Computed values

tetragonal NaBH4 [P42/nmc] was studied in vdW-DF3-opt2, where its lattice constant a equals 4.276 angstrom and its lattice parameter c equals 5.785 angstrom. Measurements on it find a = 4.332 Å (low-temperature tetragonal, below 190 K, X-ray diffraction).

orthorhombic Mo2C was studied in OFR2, where its lattice constant a equals 4.712 angstrom, its lattice constant b equals 6.039 angstrom and its lattice parameter c equals 5.199 angstrom. Measurements on Mo2C (Pbcn) find a = 4.737, b = 6.032, c = 5.202 Å (powder XRD, on the paper's own axes).

beta-Mo2Bi2O9 was studied in revPBE+D3 (remark: D3 may have made this false), where its lattice constant a equals 11.910 angstrom, its lattice constant b equals 10.850 angstrom, its lattice parameter c equals 16.875 angstrom and its angle β between lattice vectors a and c equals 134.73 °.

Within rVV10, monoclinic Cu2GeS3 is found to have a lattice constant a of 6.533 angstrom, a lattice constant b of 11.389 angstrom, a lattice parameter c of 6.580 angstrom and an angle β between lattice vectors a and c of 109.16 °. In experiments on it, a = 5.3 Å (on the paper's own axes).

L12 Pd3Y [Pm-3m] was studied in r2SCAN0, where its lattice constant a equals 4.080 angstrom. In the lab, it shows a = 4.069 Å.

clausthalite (PbSe) was studied in LAK, where its lattice constant a equals 6.328 angstrom. Measurements on it find a = 6.12 Å (cubic, 298 K).

RuO2 [P42/mnm] was studied in PBE+D3, where its lattice constant a equals 4.497 angstrom and its lattice parameter c equals 3.113 angstrom. As measured, RuO2 (P42/mnm) has a = 4.52, c = 3.12 Å (C4 (rutile) type).

Within r2SCAN+rVV10, α-MoSi2 [I4/mmm] is found to have a lattice constant a of 3.196 angstrom and a lattice parameter c of 7.810 angstrom. Experimentally, MoSi2 (I4/mmm) has a = 3.205 Å (tetragonal).

ottemannite Sn2S3 [Pnma] was studied in PBE, where its lattice constant a equals 9.305 angstrom, its lattice constant b equals 3.801 angstrom and its lattice parameter c equals 14.456 angstrom. When it is measured, a = 8.878, b = 3.751, c = 14.02 Å (diffraction, on the paper's own axes).

α-Ca was studied in PBE0, where its lattice constant a equals 5.591 angstrom. Experiment gives it a = 5.57 Å (α, fcc, electrolytic).

half-Heusler BiPtLu was studied in HSEsol, where its lattice constant a equals 6.559 angstrom. As measured, BiPtLu (F-43m) has a = 6.58 Å (half-Heusler (MgAgAs type), single crystal, X-ray diffraction).

Pb3BiP3O12 [Cc] was studied in HSE06, where its lattice constant a equals 10.500 angstrom, its lattice constant b equals 14.819 angstrom, its lattice parameter c equals 9.076 angstrom and its angle β between lattice vectors a and c equals 125.27 °.